First-principles data

Experiment gives TlSe (I4/mcm) a Debye temperature of 180 K (tetragonal). We ran OFR2 on tetragonal thallium monoselenide (I4/mcm) and found that its longitudinal wave velocity v_l is 2.37 km s⁻¹, its S-wave velocity V_S is 1.27 km s⁻¹ and its Debye temperature is 138 K.
Experiment gives CuZn (Pm-3m) a Debye temperature of 299 K. When β-brass (CuZn) (Pm3̄m) is calculated with MS2, the longitudinal wave velocity v_l is 4.68 km s⁻¹, the S-wave velocity V_S is 2.10 km s⁻¹ and the Debye temperature is 271 K.
As measured, Y3Fe5O12 (Ia-3d) has a longitudinal speed of sound of 7.193 km/s (garnet, 293 K, Hill average of single-crystal elastic constants, ultrasonic pulse), a transverse speed of sound of 3.886 km/s (garnet, cubic, 293 K, Hill average of single-crystal constants, ultrasonic pulse) and a Debye temperature of 567 K (garnet, cubic, 293 K, from elastic constants, Hill average of single-crystal constants, ultrasonic pulse). We ran r2SCAN on YIG (Ia3̄d) and found that its longitudinal wave velocity v_l is 7.14 km s⁻¹, its S-wave velocity V_S is 3.80 km s⁻¹ and its Debye temperature is 556 K.
In experiments on CdGeAs2 (I-42d), the longitudinal speed of sound is 3.78 km/s and the Debye temperature is 240.9 K (chalcopyrite, calorimetric, extrapolated to 0 K). We ran BLYP on chalcopyrite cadmium germanium arsenide and found that its longitudinal wave velocity v_l is 3.93 km s⁻¹, its S-wave velocity V_S is 2.26 km s⁻¹ and its Debye temperature is 244 K.
Measurements on Zn3P2 (P42/nmc) find a longitudinal speed of sound of 5181 m/s (polycrystal, ultrasonic), a transverse speed of sound of 2501 m/s (polycrystal, ultrasonic) and a Debye temperature of 369 K (tetragonal, 160 K). We ran RPBE on α-Zn3P2 (P42/nmc) and found that its longitudinal wave velocity v_l is 4.80 km s⁻¹, its S-wave velocity V_S is 2.74 km s⁻¹ and its Debye temperature is 336 K.
Measurements on MnB2 (P6/mmm) find a Debye temperature of 630 K (calorimetric, low temperature, acoustic modes only convention, low-temperature heat capacity). When AlB2-type manganese diboride (P6/mmm) is calculated with optB86b-vdW, the longitudinal wave velocity v_l is 9.10 km s⁻¹, the S-wave velocity V_S is 5.48 km s⁻¹ and the Debye temperature is 907 K.
In experiments on LaTe3 (Cmcm), the Debye temperature is 180.4 K (single crystal, calorimetric, relaxation calorimetry). When lanthanum tritelluride (Cmcm) is calculated with vdW-DF2, the longitudinal wave velocity v_l is 2.89 km s⁻¹, the S-wave velocity V_S is 1.52 km s⁻¹ and the Debye temperature is 141 K.
As measured, RbBi2 (Fd-3m) has a Debye temperature of 127 K (single crystal, calorimetric, low-temperature specific heat). We ran PBE+D3 on Laves phase RbBi₂ and found that its longitudinal wave velocity v_l is 2.44 km s⁻¹, its S-wave velocity V_S is 1.18 km s⁻¹ and its Debye temperature is 119 K.
Experimentally, Ni3Al (Pm-3m) has a Debye temperature of 467 K (Cu3Au type, calorimetric, from fit over 10 to 15 K, heat capacity). When L12 trinickel aluminide is calculated with PBE+D3, the longitudinal wave velocity v_l is 6.55 km s⁻¹, the S-wave velocity V_S is 3.56 km s⁻¹ and the Debye temperature is 523 K.
As measured, FeGe (P213) has a Debye temperature of 390 K (cubic B20, single crystal, calorimetric, low-temperature specific heat). When B20 iron germanide (P2₁3) is calculated with rVV10, the longitudinal wave velocity v_l is 5.53 km s⁻¹, the S-wave velocity V_S is 3.04 km s⁻¹ and the Debye temperature is 428 K.
In the lab, Hf2InC (P63/mmc) shows a Debye temperature of 330 K (211 MAX phase, calorimetric). When Hf2InC MAX phase (P63/mmc) is calculated with r²SCAN+D4, the longitudinal wave velocity v_l is 4.92 km s⁻¹, the S-wave velocity V_S is 2.99 km s⁻¹ and the Debye temperature is 378 K.
When double perovskite barium nickel tungstate is calculated with revTPSS, the longitudinal wave velocity v_l is 5.61 km s⁻¹, the S-wave velocity V_S is 3.11 km s⁻¹ and the Debye temperature is 437 K.
Experiment gives Pd2HfAl (Fm-3m) a Debye temperature of 177 K (cubic Heusler, calorimetric, heat capacity). When L21 Pd₂HfAl is calculated with LAK, the longitudinal wave velocity v_l is 4.24 km s⁻¹, the S-wave velocity V_S is 1.54 km s⁻¹ and the Debye temperature is 203 K.
Experimentally, CoSb3 (Im-3) has a longitudinal speed of sound of 4.76 km/s (skutterudite, 298 K, 99% dense), a transverse speed of sound of 2.8 km/s (skutterudite, 298 K, 95% dense) and a Debye temperature of 307 K (skutterudite, 298 K, from elastic constants, 99.5% dense). We ran RPBE on skutterudite cobalt triantimonide and found that its longitudinal wave velocity v_l is 4.57 km s⁻¹, its S-wave velocity V_S is 2.75 km s⁻¹ and its Debye temperature is 312 K.
We ran revPBE+D3 on GdRh₂Si₂ (I4/mmm) and found that its longitudinal wave velocity v_l is 5.93 km s⁻¹, its S-wave velocity V_S is 3.44 km s⁻¹ and its Debye temperature is 451 K.
Experiment gives CdS (hexagonal, P63mc) a Debye temperature of 215 K. Experiment gives CdS (hexagonal, point group 6mm, P63mc) a longitudinal speed of sound of 4500 m/s (single crystal, extensional mode) and a transverse speed of sound of 1800 m/s, or 1.8 km/s (single crystal, shear mode). When zinc blende cadmium sulfide (F4̄3m) is calculated with OFR2, the longitudinal wave velocity v_l is 4.18 km s⁻¹, the S-wave velocity V_S is 1.83 km s⁻¹ and the Debye temperature is 208 K.
In the lab, TiN (Fm-3m) shows a longitudinal speed of sound of 9.4 km/s (Brillouin scattering), a transverse speed of sound of 5.72 km/s (Brillouin scattering) and a Debye temperature of 650 K. We ran BLYP on rock salt titanium nitride and found that its longitudinal wave velocity v_l is 9.70 km s⁻¹, its S-wave velocity V_S is 5.77 km s⁻¹ and its Debye temperature is 885 K.
In experiments on CuGaSe2 (I-42d), the Debye temperature is 280 K (chalcopyrite). We ran rev-vdW-DF2 on chalcopyrite copper gallium diselenide (I4̄2d) and found that its longitudinal wave velocity v_l is 4.30 km s⁻¹, its S-wave velocity V_S is 2.26 km s⁻¹ and its Debye temperature is 265 K.
Measurements on Al2O3 (R-3c) find a longitudinal speed of sound of 11000 m/s (sapphire, average value), a transverse speed of sound of 6360 m/s (ceramic, sample density 3.80 g/cm3) and a Debye temperature of 1000 K (sapphire, approximate value). We ran vdW-DF3-opt2 on α-alumina (R3̄c) and found that its longitudinal wave velocity v_l is 10.7 km s⁻¹, its S-wave velocity V_S is 6.27 km s⁻¹ and its Debye temperature is 1007 K.
We ran BLYP on LaTi₂Al₂₀ (Fd3̄m) and found that its longitudinal wave velocity v_l is 6.56 km s⁻¹, its S-wave velocity V_S is 3.96 km s⁻¹ and its Debye temperature is 495 K.
When Cu (Fm-3m) is measured, the longitudinal speed of sound is 5010 m/s (298 K, rolled), the transverse speed of sound is 2.304 km/s (fcc, resonant ultrasound spectroscopy) and the Debye temperature is 315 K (fcc, 298 K). When fcc copper is calculated with PBE+D3, the longitudinal wave velocity v_l is 5.19 km s⁻¹, the S-wave velocity V_S is 2.59 km s⁻¹ and the Debye temperature is 378 K.
In experiments on VO (Fm-3m), the Debye temperature is 614 K. When rock salt vanadium monoxide (Fm3̄m) is calculated with r²SCAN+rVV10, the longitudinal wave velocity v_l is 7.53 km s⁻¹, the S-wave velocity V_S is 4.18 km s⁻¹ and the Debye temperature is 619 K.
In experiments on Sc (P63/mmc), the longitudinal speed of sound is 5.57 km/s, the transverse speed of sound is 3.07 km/s (polycrystal, transducer transit time) and the Debye temperature is 345.3 K (α, hcp, at 0 K). When hcp scandium (P6₃/mmc) is calculated with r²SCAN+D4, the longitudinal wave velocity v_l is 5.99 km s⁻¹, the S-wave velocity V_S is 3.53 km s⁻¹ and the Debye temperature is 399 K.
Experiment gives Ni2ZrSn (Fm-3m) a Debye temperature of 318 K (Heusler). When full-Heusler Ni₂ZrSn is calculated with r²SCAN+rVV10, the longitudinal wave velocity v_l is 5.21 km s⁻¹, the S-wave velocity V_S is 2.51 km s⁻¹ and the Debye temperature is 336 K.
When CsCl-type TmCd (Pm-3m) is calculated with BEEF-vdW, the longitudinal wave velocity v_l is 3.23 km s⁻¹, the S-wave velocity V_S is 1.73 km s⁻¹ and the Debye temperature is 189 K.
When MnNiSb (F-43m) is measured, the Debye temperature is 312 K (bulk, from wave vector dependent scattering, inelastic neutron scattering). When C1b MnNiSb is calculated with rev-vdW-DF2, the longitudinal wave velocity v_l is 4.88 km s⁻¹, the S-wave velocity V_S is 2.55 km s⁻¹ and the Debye temperature is 331 K.
In experiments on LuPtBi (F-43m), the Debye temperature is 190 K (cubic half-Heusler, calorimetric, specific heat). When half-Heusler LuPtBi is calculated with AM05, the longitudinal wave velocity v_l is 3.48 km s⁻¹, the S-wave velocity V_S is 1.84 km s⁻¹ and the Debye temperature is 213 K.
Experimentally, NbC (Fm-3m) has a Debye temperature of 637 K (NaCl type, 298 K, diffraction, X-ray Debye-Waller factors). We ran r2SCAN on rock salt niobium carbide and found that its longitudinal wave velocity v_l is 8.80 km s⁻¹, its S-wave velocity V_S is 5.27 km s⁻¹ and its Debye temperature is 771 K.
Measurements on Ti3SiC2 (P63/mmc) find a longitudinal speed of sound of 9100 m/s (312 MAX phase), a transverse speed of sound of 5570 m/s (312 MAX phase) and a Debye temperature of 608 K (312 MAX phase, diffraction). When titanium silicon carbide (P6₃/mmc) is calculated with r²SCAN+rVV10, the longitudinal wave velocity v_l is 9.36 km s⁻¹, the S-wave velocity V_S is 5.76 km s⁻¹ and the Debye temperature is 828 K.
When Mg2Ge (Fm-3m) is measured, the Debye temperature is 492 K (from elastic constants measured by sound velocities at 80-300 K). We ran BEEF-vdW on antifluorite Mg2Ge (Fm-3m) and found that its longitudinal wave velocity v_l is 5.95 km s⁻¹, its S-wave velocity V_S is 3.77 km s⁻¹ and its Debye temperature is 439 K.
We ran PBEsol on DyCuGe (P63mc) and found that its longitudinal wave velocity v_l is 4.52 km s⁻¹, its S-wave velocity V_S is 2.65 km s⁻¹ and its Debye temperature is 330 K.
Experiment gives Pd2Si (P-62m) a Debye temperature of 337 K (calorimetric, low-temperature specific heat). We ran r²SCAN+D3 on palladium silicide (P6̄2m) and found that its longitudinal wave velocity v_l is 5.40 km s⁻¹, its S-wave velocity V_S is 2.47 km s⁻¹ and its Debye temperature is 335 K.